Ga2ScB3As6 in P3m1; DFT-LDA; V/N 16.2 A^3/atom
L10 MgIn, -1% (110) biaxial strain; PET-OMat-S (machine-learned potential) (remark: doubtful: it relaxed to a cell whose proportions differ from the given one's by over 8%); V/N 23.3 A^3/atom; vs measured: unstrained MgIn (P4/mmm): volume = 23.03 Å³/atom (diffraction)
Ga₄NPAs₂ in Cm; PET-OMat-S (machine-learned potential); V/N 19.6 A^3/atom
ZnPtF₆ in R-3, +0.5% axial strain in the [11-20] direction; WC; V/N 12.3 A^3/atom; vs measured: unstrained ZnPtF6 (R-3): volume = 12.37 Å³/atom (diffraction)
Lu₄CoSn₈ in Pmm2; DFT (PBE); V/N 24.3 A^3/atom
Cu₃In₂AlO₆ in C2/m, +1.5% axial strain in the [001] direction; PET-MAD-S 1.6 (machine-learned potential); V/N 12.3 A^3/atom
SnSi4C3Ge2 in I-4m2; DFT (PBE); V/N 15.7 A^3/atom
wurtzite AlN in P63mc; CHGNet 0.3.0+D3(BJ) (machine-learned potential); V/N 10.4 A^3/atom; vs measured: volume = 10.43 Å³/atom (diffraction)
Ti₃Hf₂C₂N₃ in Cm, -4.5% (010) biaxial strain; SevenNet-0 (machine-learned potential); V/N 10.2 A^3/atom
ordered Ga₀.₄Al₀.₆ in Immm; DFT-LDA; V/N 16.3 A^3/atom
Hf2Pd in I4/mmm; DFT (PBEsol) (remark: doubtful: the cell isn't fully relaxed); V/N 18.9 A^3/atom; vs measured: volume = 19.48 Å³/atom (diffraction)
TlSrHg₂ in Fm-3m; PET-OMAD-S (machine-learned potential); V/N 26.6 A^3/atom
tantalum nitride in P6₃mc; DFT (PBEsol); V/N 12.8 A^3/atom; vs measured: TaN (P6/mmm): volume = 11.28 Å³/atom (diffraction)
HfTi₂O₆ in C2; DFT (PBE); V/N 21.2 A^3/atom
calcium thiogallate in Cccm, +0.75% axial strain in the [100] direction; DFT (PBEsol); V/N 21.4 A^3/atom; vs measured: unstrained CaGa2S4 (P21/c): volume = 22.55 Å³/atom (270 K, diffraction)
Y₂ScAlO₆ in R-3; DFT (PBEsol); V/N 11.2 A^3/atom
SRO in I4/mcm; DFT (PBEsol); V/N 11.9 A^3/atom; vs measured: SrRuO3 (Pnma): volume = 12.08 Å³/atom (diffraction)
CdFeCoF₆ in C2/c; PBE+U; V/N 13.6 A^3/atom
Ga₄TeSeS₂ in P3m1, -2% axial strain in the [1-100] direction; PBE+D3(BJ); V/N 24.1 A^3/atom
Ga2AlAs3 in Imm2, +1% uniaxial strain along [010]; DFT (PBEsol); V/N 23.1 A^3/atom
PdNiSi₂ in Pmn2₁, -2% (100) biaxial strain; DFT (PBE); V/N 13.5 A^3/atom
zincblende Si₀.₅Ge₀.₅, pressure: 4 GPa; r2SCAN meta-GGA; V/N 20.4 A^3/atom
LiVNCl in P-6m2; PET-OMat-S (machine-learned potential); V/N 12.1 A^3/atom
ordered In₀.₂Ga₀.₈As in I-4m2, -1% (110) biaxial strain; DFT (PBEsol); V/N 23.5 A^3/atom
Hf₂ZrNiSi₄ in Pm, +2% axial strain in the [010] direction; r2SCAN meta-GGA; V/N 16.3 A^3/atom
Al₆As in R-3m; PET-OMAD-S (machine-learned potential); V/N 25.0 A^3/atom
D03 triiron aluminide; TPSS; V/N 11.5 A^3/atom
AlCu in P4/mmm, -1.5% uniaxial strain along [110]; r2SCAN meta-GGA (remark: doubtful: it relaxed to a cell whose proportions differ from the given one's by over 8%); V/N 13.0 A^3/atom; vs measured: unstrained AlCu (C2/m): volume = 14.03 Å³/atom (diffraction)
ordered Hg₀.₅Zn₀.₅Se in P3m1, -0.5% (0001) biaxial strain; Stillinger-Weber (force field); V/N 25.1 A^3/atom
tantalum digermanide in I4/mmm; SevenNet-l3i5 (machine-learned potential); V/N 16.7 A^3/atom; vs measured: TaGe2 (P6222): volume = 15.79 Å³/atom (diffraction)
ordered W₀.₅Mo₀.₅B₂ in P-6m2; PET-OMat-S (machine-learned potential); V/N 9.2 A^3/atom
RuIrNiAl3 in P4mm; MACE-MPA-0 (machine-learned potential); V/N 13.1 A^3/atom